Calculated properties

ZrNbN₂ [P6̄m2]
functional: r2SCAN
volume: 11 Å³/atom

kyanite (Al₂SiO₅), neutral Si vacancy (site 1 of 2), 32-atom cell, from the pure elements
functional: PBE+D3
remark: doubtful: it includes the strain energy of another functional's geometry
formation energy: 14.8 eV

AsSbSe₃ [Pnma], substitutional Si impurity at the Sb site, 1 in 8
functional: SevenNet-l3i5 (machine-learned potential)
remark: doubtful: it includes the strain energy of another functional's geometry
substitution energy: 0.4 eV

Ag
functional: WC
density of states within about 0.4 eV of the Fermi level: 0.279 states/eV per atom

Ba4Ge2Se4Te3S [Pm]
functional: PBEsol
energy of mixing from Ba2GeSe2Te2 and Ba2GeSe2S2 in the P21/m structure: 7.726 meV/atom
hole mass (harmonic mean over directions): 0.389 m_e

Hf3Zr3Al2N2 [Amm2], neutral Hf-on-Zr antisite (14-fold site), 30-atom cell
functional: PBEsol
density of states within about 0.4 eV of the Fermi level: 0.533 states/eV per atom

Hg2Zn3S5 [R3m]
functional: r2SCAN
volume: 22 Å³/atom

PbBr2 [P63mc], sheet, 2 layers
functional: HSE06@PBE
ionization potential: 7.5 eV

Lu₂YN₃ [Immm], (010) surface, 4.8 Å film
functional: HSE06
calculated band gap: 1.6 eV

In₄PAs₂Sb [Pmm2]
functional: PBEsol
volume: 29 Å³/atom

K₂ClI [R3̄m], (112̄0) surface, 11.4 Å film
functional: HSE06@PBE
electron affinity: 1.3 eV

InAlPAs [Pm], substitutional Mg impurity at the In site (site 2 of 3), 1 in 6
functional: r2SCAN
lattice constant a: 7.086 Å
lattice constant b: 4.027 Å
lattice constant c: 10.08 Å
mean distance from the doped site to its 4 nearest neighbours: 2.521 Å
change in volume per atom: -0.786 %

BiSbSeTe₂, ultrathin sheet
functional: PBE
electron affinity: 4.5 eV

Sn2S3Se [Cm]
functional: SevenNet-l3i5+D3(BJ) (machine-learned potential)
volume: 24 Å³/atom

VTaC₂ [P4/mmm], (110) surface, 6.5 Å film
functional: PBE
work function: 3.8 eV

Ge₇Si₅ [Cm], neutral native Ge interstitial, 36-atom cell
functional: r2SCAN
calculated widest gap near the Fermi level: 0.559 eV
calculated gap between filled and empty levels: 0.000 eV

ZrTa₄C₅ [C2/m], substitutional Ti impurity at the Ta site (site 2 of 2), 1 in 12
functional: SevenNet-l3i5 (machine-learned potential)
substitution energy: -0.8 eV

MgLu [P-6m2], (11-20) surface, 8.2 Å film
functional: PBE
work function: 3.0 eV

Ge₃Sb₂SeS₂Te₃ [Cm]
functional: LDA
electron effective mass: 0.16 m_e

CsSc3Au2Te6 [C2/m], (110) surface, 12.0 Å film
functional: optB88-vdW
remark: doubtful: it includes the strain energy of another functional's geometry
surface energy: 0.4 J/m2

MoS₂, neutral Mo vacancy in a sheet, 36-atom cell
functional: AM05
electron affinity: 5.4 eV

CdBiS₂Br [C2/m], substitutional Sb impurity at the S site (4-fold site), 1 in 12
functional: LDA
remark: doubtful: the moment doesn't fit the electron count, so bands are partly filled on this k-mesh
net spin moment of the cell: 0.588 μB
largest spin moment on one atom: 0.112 μB

Sc₂Si₃N₄O₃ [P4̄2₁m]
functional: LDA
hole mass (harmonic mean over directions): 1.817 m_e

Ge2SeTe [Pmc21], sheet, 1 layer
functional: r2SCAN+rVV10
remark: doubtful
electron affinity: 3.4 eV

Li16Nb2N8O [R-3], S substituting for N (site 1 of 2), 1 in 8
functional: mBJ
net spin moment of the cell: 1 μB
largest spin moment on one atom: 0.437 μB

HfZrTi₂Se₈ [Pmm2], substitutional In impurity at the Ti site (site 1 of 2), 1 in 4
functional: revPBE
remark: doubtful
net spin moment of the cell: 0.097 μB
largest spin moment on one atom: 0.025 μB

Ti₃NbN₄ [P4/mmm], (110) surface, 8.6 Å film
functional: PBE
surface energy: 1.2 J/m2

RuIr [P-6m2], (11-20) surface, 8.1 Å film
functional: PBEsol
density of states within about 0.2 eV of the Fermi level: 1.529 states/eV per atom

CuPt-ordered InGaP₂, neutral In vacancy, 28-atom cell
functional: LAK
remark: doubtful: the moment doesn't fit the electron count, so bands are partly filled on this k-mesh
net spin moment of the cell: 1.192 μB
largest spin moment on one atom: 0.292 μB

MgTaN2 [P4/mmm], (110) surface, 8.7 Å film
functional: PBEsol
density of states within about 0.2 eV of the Fermi level: 0.172 states/eV per atom

TaWS₄ [P6̄m2], substitutional Sb impurity at the W site, 1 in 4
functional: r2SCAN+rVV10
density of states within about 0.4 eV of the Fermi level: 0.421 states/eV per atom

B2 RuAl [Pm-3m]
functional: PET-MAD-S 1.6 (machine-learned potential)
shear modulus (Hill average): 107.9 GPa
Young's modulus (Hill average): 274.4 GPa
elastic constant C11: 316.9 GPa
elastic constant C12: 141.8 GPa
elastic constant C44: 124.0 GPa
Poisson's ratio (Hill average): 0.272
lab value: shear modulus = 106 GPa (polycrystal, experimental column of Table 8), Young's modulus = 267 GPa (B2), Poisson's ratio = 0.28 (polycrystal, experimental column of Table 8)